Calculated properties

Ga2Al3P2Sb3 (R3m), at 1.5 GPa
functional: DFT-LDA
average volume per atom: 24 Å³ per atom

Sn7Ge3PbSi (P3m1)
functional: r²SCAN+SOC
average volume per atom: 31 Å³ per atom

LuCo2Ge2 (I4/mmm), +3% strain applied along the [001] axis
functional: r2SCAN meta-GGA
average volume per atom: 15 Å³ per atom

VPd (P4/nmm)
functional: HSE06 hybrid DFT
average volume per atom: 14 Å³ per atom

YHg2 (P6/mmm)
functional: PET-OMat-S (machine-learned potential)
average volume per atom: 25 Å³ per atom
observed: volume 23.23 Å³/atom (diffraction)

Cd2HgS2Te (Imm2)
functional: mBEEF
average volume per atom: 29 Å³ per atom

Cs3TaSe2Po2 (Fmm2)
functional: mBEEF
average volume per atom: 49 Å³ per atom

rhombohedral elemental selenium (R-3), at 8 GPa
functional: vdW-DF3-opt2
average volume per atom: 21 Å³ per atom
observed: Se (R-3) at ambient pressure: volume 27.51 Å³/atom (diffraction)

KCoSe2 (R-3m)
functional: PBEsol+U
average volume per atom: 21 Å³ per atom

Cs3NbSe3Te (R3m)
functional: MACE-MPA-0 (machine-learned potential)
average volume per atom: 44 Å³ per atom

SrMgTl2 (Fm-3m)
functional: HSE06 hybrid DFT
average volume per atom: 28 Å³ per atom

In2Ge2S7 (Fd-3m)
functional: HSE06 hybrid DFT
average volume per atom: 20 Å³ per atom

Mg2PtO4 (Pbam)
functional: HSE06 hybrid DFT
average volume per atom: 10 Å³ per atom

In2SnTe (I-42d)
functional: PET-OMAD-S (machine-learned potential)
average volume per atom: 36 Å³ per atom

Sc2B3C (Imm2)
functional: r2SCAN meta-GGA
average volume per atom: 9 Å³ per atom

wurtzite magnesium monosulfide
functional: PET-OMat-S (machine-learned potential)
average volume per atom: 23 Å³ per atom
observed: MgS (Fm-3m): volume 17.61 Å³/atom (diffraction)

NbTa2W3 (P2/m)
functional: HSE06 hybrid DFT
average volume per atom: 17 Å³ per atom

Si2GeSn (Fmm2), +1% uniaxial strain along [001]
functional: optB88-vdW
average volume per atom: 26 Å³ per atom

Ca6SnPbNF (F-43m)
functional: DFT (PBEsol)
average volume per atom: 23 Å³ per atom

paramontroseite vanadium(IV) oxide, (010) biaxial strain, ε = +1.2%
functional: HSE06 hybrid DFT
average volume per atom: 11 Å³ per atom
observed: unstrained VO2 (Pnma): volume 11.21 Å³/atom (diffraction)

FeIr2Rh (I-4m2), at 4 GPa
functional: HISS
average volume per atom: 13 Å³ per atom

Ba2Sr2Pd (P4/mmm)
functional: AM05
average volume per atom: 44 Å³ per atom

FeO4 (I-42m), at 6 GPa
functional: rVV10
average volume per atom: 11 Å³ per atom

AuSbSe2 (R-3m)
functional: DFT (PBEsol)
average volume per atom: 30 Å³ per atom

PdAu2Sn4 (R-3m)
functional: SevenNet-0 (machine-learned potential)
remark: doubtful: it relaxed to a cell whose proportions differ from the given one's by over 8%
average volume per atom: 24 Å³ per atom

KAlSbH (R3m)
functional: r2SCAN meta-GGA
average volume per atom: 26 Å³ per atom

Sr2RhAuN (P4/mmm)
functional: SCAN+rVV10
average volume per atom: 22 Å³ per atom

tetradymite-type Bi2Se2Te
functional: rev-vdW-DF2
average volume per atom: 31 Å³ per atom
observed: volume 29.43 Å³/atom (diffraction)

Ta4SbC2As (P-6m2)
functional: DFT (PBEsol)
average volume per atom: 15 Å³ per atom

MnRh (Pm-3m)
functional: SCAN+rVV10
average volume per atom: 14 Å³ per atom
observed: volume 14.10 Å³/atom (diffraction)

KGaGeSe2S2 (C2)
functional: r²SCAN+D3(BJ)
average volume per atom: 27 Å³ per atom

CsNaAg2Se2 (P-3m1)
functional: PET-OMAD-S (machine-learned potential)
average volume per atom: 26 Å³ per atom